Simulation summary

MACE-MPA-0 (machine-learned potential) predicts that AgCuHgI4 (space group P222) has a formation energy from the elements of -0.41 eV/atom.
r2SCAN meta-GGA predicts that LaCuAl3 (space group I4mm) has a volume per atom of 19.6 A^3/atom.
PBE+U gives cubic SrTiO3 (-1.6% uniaxial strain parallel to [111]) a lowest Γ-point phonon frequency excluding acoustic modes (imaginary reported as negative) of 115.7 cm-1.
When unstrained CaIrO3 (Cmcm) is measured, the volume is 11.31 Å³/atom (293 K, diffraction). SevenNet-l3i5 (machine-learned potential) predicts that CaIrO3 (space group Cmcm) (-0.8% biaxial strain in the (001) plane) has a volume per atom of 11.6 A^3/atom.